Simulation summary

compound  symmetry  case  functional  result  measured
Mg2SiSe4  I-4  V_{Se}^{×}, μ_Se at the Se-rich limit  r²SCAN  energy of formation 3.13 eV  -
HfSnO4  Pmn2_1  NSP calculation  r²SCAN  crystal density 8.10 g/cm^3; cohesive energy per atom 6.31 eV atom⁻¹  -
Li2C2  Immm  -  r²SCAN  compression modulus 44 GPa  bulk modulus 39 GPa (powder, synchrotron XRD in a diamond anvil cell)
Cr5N6  P63/mcm  -  r2SCAN+U  largest local moment 2.32 μ_B; volume magnetization μ0M 0.00 T; Fermi-level spin polarization magnitude 0.00 %  -